Computed values

compound	symmetry	system	functional	remark	result	experiment
In1 Ni4 Si12 Tb7	P4/m	-	PBE	-	formation enthalpy -0.73 eV atom⁻¹	-
molybdenum trioxide	-	two-dimensional (2D) nanosheet, +1.5% biaxial strain in its plane	PBEsol	-	electron affinity χ 6.68 eV	-
Li2 Nb1 O6 Ta1	R-3	-	PBEsol	-	reciprocal of the direction-averaged inverse hole effective mass 1.698 m0; G_VRH 99.20 GPa; VRH-averaged elastic modulus E 242.9 GPa; elastic stiffness coefficient c11 268.7 GPa; elastic stiffness coefficient c12 50.55 GPa	-
Co2 Cr1 Fe3 O8	R-3m	-1.5% biaxial strain in the (0001) plane	PBE	-	cell parameter a 5.761 Å; lattice parameter c 14.88 Å; density 5.422 g cm⁻³; nearest-neighbor distance averaged over all atoms 1.921 Å; shortest Fe–X distance (X in the first shell) 2.015 Å; maximum first-shell Fe–neighbour separation r_max 2.046 Å	-
La2 Lu2 Si3	P-6m2	at 1.5 GPa	PBE	-	volume per atom 29.7 Å³/atom	-
C2 Ta1 V1	P-6m2	-	PBEsol	-	computed energy gap 0.00 eV	-
Ba1 O6 Pb1 Ru2	I-42m	on the lattice of SrPbRu2O6	PBE	-	total magnetic moment per atom 0.36 μB per atom	-
Si5 Sn1	P3m1	-1.2% biaxial strain in the (0001) plane	GFN1-xTB (tight binding)	-	E_strain 3.436 meV/atom; average in-plane normal stress (+ tensile, − compressive) -1.921 GPa	-
Ni1 Pt1 Si1	F-43m	-	SCAN	-	density of states within about 0.2 eV of the Fermi energy 0.607 states/eV per atom; Fermi velocity averaged over the Fermi surface 6.705 10⁵ m/s	-
tungsten disulfide	-	two-dimensional (2D) nanosheet, +6% uniaxial strain along a shortest lattice vector, other dimensions held	PBE	-	density of states within about 0.2 eV of the Fermi energy 0.372 states/eV per atom; E_strain 28.41 meV/atom; 2D uniaxial stress σ (positive in tension) 4.622 N/m	-
Cs1 In1 Se3	P2_1/c	on the lattice of CsInTe3	PBEsol	-	nearest-neighbor distance averaged over all atoms 2.725 Å; mean bond length between the Se site and its 2 nearest neighbours 2.540 Å	-
In1 Ni2 Sn1	Fm-3m	-	optB88-vdW	-	density of states within about 0.2 eV of the Fermi energy 0.350 states/eV per atom; Fermi velocity averaged over the Fermi surface 7.572 10⁵ m/s	-
Ge1 Ru2 Si1	P2_1	+1.5% biaxial strain in the (001) plane	PBE	doubtful: the gap is so narrow that the bands may be crossed or inverted	computed energy gap 0.06 eV	unstrained RuSi0.5Ge0.5 (alloy, P213): band gap = 0.2 eV (electrical transport)
Co3 Ru1 Si4	R3	-	PBEsol	-	total magnetic moment per atom 0.10 μB per atom	-
Ag1 Ge1 Y1	P-62m	-3% uniaxial strain along [11-20]	SCAN	doubtful: the k-mesh, or the interpolation on it, may be too coarse	density of states within about 0.2 eV of the Fermi energy 0.122 states/eV per atom	-
SbTaCl8	Cmmm	at 2 GPa	optB88-vdW	-	electron band mass 0.54 m0	-
Al1 Ga3 In1 Sb5	Imm2	+1.2% biaxial strain in the (001) plane	MACE-MPA-0 (machine-learned potential)	-	E_strain 1.704 meV/atom; average in-plane normal stress (+ tensile, − compressive) 0.728 GPa	-
Ag3 Al1	I4/mmm	on the lattice of Hg3Al	PBEsol	-	nearest-neighbor distance averaged over all atoms 2.990 Å; mean bond length between the Ag site and its 12 nearest neighbours 3.152 Å	-
Mo3 Re1 S8	P-6m2	-3% uniaxial strain along [1-100]	PBE+D3(BJ)	-	strain averaged over the two transverse directions 0.583 %	-
Sb1 Sc1 Te3	C2/m	-	PBE+D3(BJ)	-	density 6.341 g cm⁻³; nearest-neighbor distance averaged over all atoms 2.937 Å; cell parameter a 14.07 Å; lattice parameter b 4.034 Å; lattice parameter c 10.18 Å; interaxial angle β in the conventional cell 94.84 degrees	-
B1 Ga1 Sb2	P3m1	-	PBEsol	-	density of states within about 0.2 eV of the Fermi energy 0.100 states/eV per atom	-
Ge1 Si1 Ta1 Zr1	Pm	-	PBEsol	-	density of states within about 0.2 eV of the Fermi energy 0.476 states/eV per atom	-
Ca2 O6 Sn1 Ti1	P4/mmm	-	PBEsol	-	electron band mass 0.63 m0	-
WC-type niobium nitride	P-6m2	+2% uniaxial strain along [0001], other dimensions held	WC	-	density of states within about 0.2 eV of the Fermi energy 0.105 states/eV per atom; E_strain 10.53 meV/atom; σ (uniaxial, tension positive) 15.50 GPa	-
WC-type molybdenum mononitride	P-6m2	-	PBEsol	-	density of states within about 0.2 eV of the Fermi energy 0.549 states/eV per atom; Fermi velocity averaged over the Fermi surface 6.210 10⁵ m/s	-
Si8Ge7C	F-43m	-	LDA	-	volume per atom 19.0 Å³/atom	-
Co1 F6 Mn1 Rb2	P4/mmm	-	PBE+U	-	volume per atom 15.3 Å³/atom	-
F3 Mo1 N3 W1	Cm	+2.4% biaxial strain in the (100) plane, other dimensions held	PBEsol	-	nearest-neighbor distance averaged over all atoms 1.860 Å; shortest N–X distance (X in the first shell) 1.696 Å; maximum first-shell N–neighbour separation r_max 1.858 Å	-
Al2 As1 Sb1	P3m1	-	WC	-	volume per atom 26.4 Å³/atom	-
Cr2 K1 O3 Rb1	R-3m	at 3 GPa	PBEsol+U	-	total magnetic moment per atom 1.09 μB per atom	-
Mg1 O2 Zn1	R-3m	-	LDA	doubtful: it includes the strain energy of another functional's geometry	formation enthalpy -2.19 eV atom⁻¹	-
zincblende cadmium oxide	-	-	PBE	-	G_VRH 17.84 GPa; VRH-averaged elastic modulus E 50.26 GPa; elastic stiffness coefficient c11 101.9 GPa; elastic stiffness coefficient c12 86.53 GPa; elastic stiffness coefficient c44 31.01 GPa	-